Simulation summary

Task: estimate the LDA result for HfAg3 intermetallic (Pm-3m, No. 221).
Answer: cell volume per atom 17.5 A^3/atom

Task: estimate the PET-MAD-S 1.6+D3(BJ) (machine-learned potential) result for ordered Hf0.4Zr0.6O2 (R-3m, No. 166) (at 4 gigapascals).
Answer: cell volume per atom 10.6 A^3/atom

Task: estimate the MACE-MPA-0 (machine-learned potential) result for the tantalum niobium nitride TaNb2N3 (Immm, No. 71).
Answer: cell volume per atom 11.2 A^3/atom

Task: estimate the PBE result for the indium aluminum phosphide InAl2P3 (P3m1, No. 156) (at 4 gigapascals).
Answer: cell volume per atom 21.5 A^3/atom

Task: estimate the rVV10 result for hexagonal Ge2Sb2Te5 (P-3m1, No. 164) ((0001)-plane biaxial strain: -0.8%).
Answer: cell volume per atom 31.4 A^3/atom

Task: estimate the PBEsol result for the tungsten molybdenum oxide W2MoO9 (Cmmm, No. 65) (+0.75% uniaxial deformation along [001]).
Answer: cell volume per atom 15.1 A^3/atom

Task: estimate the PET-MAD-S 1.6 (machine-learned potential) result for the copper beryllium nitride CuBeN (P2_1/c, No. 14).
Answer: cell volume per atom 9.9 A^3/atom

Task: estimate the PBE result for RbGa3 (I-4m2) (-2.4% biaxial strain in the (100) plane).
Answer: cell volume per atom 25.5 A^3/atom

Q: What does PBE give for chalcopyrite-type LiPN2 ((001)-plane biaxial strain: -1%)?
A: The cell volume per atom is 9.4 A^3/atom.
Experimentally, unstrained LiPN2 (I-42d) has a volume of 9.31 Å³/atom (diffraction).

Task: estimate the MACE-MPA-0 (machine-learned potential) result for ZnCr2O4 (Fd-3m) (-1.2% biaxial strain in the (001) plane) (remark: not the ground state).
Answer: cell volume per atom 10.7 A^3/atom
Measurements on unstrained ZnCr2O4 (Fd-3m) find a volume of 10.32 Å³/atom (298 K, diffraction).

Task: estimate the r²SCAN result for 33R-SiC (R3m) (-3% uniaxial strain along [11-20]).
Answer: cell volume per atom 10.1 A^3/atom
As measured, unstrained SiC (P3m1) has a volume of 10.34 Å³/atom (diffraction).

Task: estimate the SevenNet-l3i5+D3(BJ) (machine-learned potential) result for the lead zirconium titanium oxide Pb2ZrTiO6 (R3m, No. 160).
Answer: cell volume per atom 13.7 A^3/atom